DFT results

Crystal & Space group & measured & Functional & Cell volume per atom [A^3/atom] \\
\hline
GeC3 & P-4m2 & - & PET-OMat-S (machine-learned potential) & 9 \\
AlGa₃P₂As₂ & Fmm2 & - & PET-MAD-S 1.6+D3(BJ) (machine-learned potential) & 21 \\
BaSrHf₂O₆ & Cmmm & - & SevenNet-0+D3(BJ) (machine-learned potential) & 14 \\
C49 hafnium disilicide & - & volume = 16.23 Å³/atom (diffraction) & PET-OMat-S (machine-learned potential) & 16 \\
SbI3Cl7F & P1 & - & SevenNet-0+D3(BJ) (machine-learned potential) & 32 \\
SiGe & Cmc2₁ & - & DFT-LDA & 21 \\
wurtzite gallium(III) phosphide & P6₃mc & GaP (F-43m): volume = 20.24 Å³/atom (diffraction) & rSCAN & 21 \\
HfZrTi₂O₈ & Pm & - & WC & 18 \\
CdBi₂O₆ & Pmn2₁ & CdBi2O6 (P321): volume = 13.93 Å³/atom (diffraction) & MACE-MPA-0 (machine-learned potential) & 15 \\
IrCoCdSi & P4mm & - & DFT (PBEsol) & 14 \\
zinc-blende AlAs & F-43m & volume = 22.67 Å³/atom (diffraction) & PBEsol+D3 & 23 \\
LaAu & Cmcm & - & DFT (PBEsol) & 27 \\